At the HSE12s level, Ta substituting for Sn in Hf2SnGeO8 (Pm) (1 in 4) shows a computed widest gap near the Fermi level of 3.638 eV, a computed gap between filled and empty levels of 1.066 eV, a net spin moment of the cell of 1 μB and a largest spin moment on one atom of 0.462 μB.

At the r2SCAN level, Ti3Zr3GeSi2 (P-62m) shows an energy of formation of -0.83 eV per atom.

According to MACE-MPA-0 (machine-learned potential), neutral O_i in Cu4La3P4 (Immm) (33-atom cell, from the pure elements) (remark: doubtful: it relaxed to a cell whose proportions differ from the given one's by over 8%) has a defect formation energy of -3.70 eV.

According to r2SCAN, the (110) face of Mo2TaSi6 (C2/m) (8.5 Å film) has a work function of 4.70 eV.

At the WC level, Si_Ge in TiGeO4 (P2_12_12) (1 in 8) (remark: doubtful: it includes the strain energy of another functional's geometry) shows a substitution energy of -3.05 eV.

At the MS-PBEl level, Sn6Co4Y (I-42m) shows a density of states within about 0.4 eV of the Fermi level of 0.551 states/eV per atom.

According to HSE06, α-Po has a computed band gap of 0.00 eV. Measurements on it find a band gap of 0 eV (metallic, no gap).

At the HSE06 level, YInO3 (P63cm) shows a computed widest gap near the Fermi level of 3.553 eV and a computed gap between filled and empty levels of 3.553 eV. As measured, it has a band gap of 3.8 eV (powder, diffuse reflectance edge).